Simulation summary

CaBeAsH in P3m1 (with the lattice vectors of CaBePH) was studied in HSE06, where its bulk modulus B0 equals 89 GPa.

Within MACE-MPA-0 (machine-learned potential), Co₂NiPt₃ in P3m1 is found to have a bulk modulus B0 of 224 GPa.

Within r²SCAN, ScPt₂Ga in P4/mmm is found to have a bulk modulus B0 of 166 GPa.

Cr₃BP in Cmcm was studied in SevenNet-0 (machine-learned potential) (remark: doubtful: it relaxed to a cell whose proportions differ from the given one's by over 8%), where its bulk modulus B0 equals 208 GPa.

HfSSe in P2 was studied in r²SCAN+D3(BJ), where its bulk modulus B0 equals 21 GPa.

LaCu₄Sn₂ in I4/mcm (with the lattice vectors of SrCu₄Sn₂) was studied in GGA-PBEsol, where its bulk modulus B0 equals 96 GPa.

Within GGA-PBEsol, Pd₂Ga in I4/mcm is found to have a bulk modulus B0 of 166 GPa.

Within SevenNet-0 (machine-learned potential), Cs₂N₃I in P4/mbm (with the lattice vectors of Cs₂N₃Br) is found to have a bulk modulus B0 of 14 GPa.

Within SevenNet-l3i5 (machine-learned potential), Cu₂MnSnS₄ in Aem2 is found to have a bulk modulus B0 of 64 GPa.

Rb₂SeBr₆ in Fm3̄m (with the lattice vectors of Rb₂SeCl₆) was studied in HSE06, where its bulk modulus B0 equals 28 GPa.

Within PET-OMat-S (machine-learned potential), RuCo₄NiAl₂ in R3̄m is found to have a bulk modulus B0 of 185 GPa.

In4NSb3 in I-42m was studied in PET-OMAD-S (machine-learned potential), where its bulk modulus B0 equals 53 GPa.

Within GGA-PBEsol, In₂ScAlO₆ in C2/m is found to have a bulk modulus B0 of 179 GPa.

InSbO₄ in Cmmm (with the lattice vectors of BiSbO₄) was studied in GGA-PBEsol, where its bulk modulus B0 equals 68 GPa.

double perovskite Ba₂CdReO₆ was studied in MACE-MPA-0 (machine-learned potential), where its bulk modulus B0 equals 113 GPa.

La2MnCo3P4 in P-4m2 was studied in GGA-PBEsol, where its bulk modulus B0 equals 159 GPa.

Within GGA-PBEsol, Ti₂Nb₇ in C2/m (P = 2 GPa) is found to have a bulk modulus B0 of 172 GPa.

Within MACE-MPA-0 (machine-learned potential), Sn7Te in Fm-3m is found to have a bulk modulus B0 of 48 GPa.

Within PET-OMat-S (machine-learned potential), Ti₈C₂N₃ in C2/m is found to have a bulk modulus B0 of 172 GPa.

Within PET-MAD-S 1.6+D3(BJ) (machine-learned potential), KIBr₂ in P6₃/mmc (remark: doubtful: it relaxed to a cell whose proportions differ from the given one's by over 8%) is found to have a bulk modulus B0 of 10 GPa.

La2Ir4GaSi3 in P-4m2 was studied in GGA-PBEsol, where its bulk modulus B0 equals 175 GPa.

ε-FeSi in P213 was studied in HSE06, where its bulk modulus B0 equals 258 GPa. As measured, it has a bulk modulus of 168 GPa (B20 cubic, 300 K, high-pressure powder XRD).

Ti₂TaVN₂ in P4mm was studied in PET-OMat-S (machine-learned potential), where its bulk modulus B0 equals 207 GPa.

MnZn₄Cd₂ in I4/mmm was studied in HSE06 (remark: not the ground state), where its bulk modulus B0 equals 53 GPa.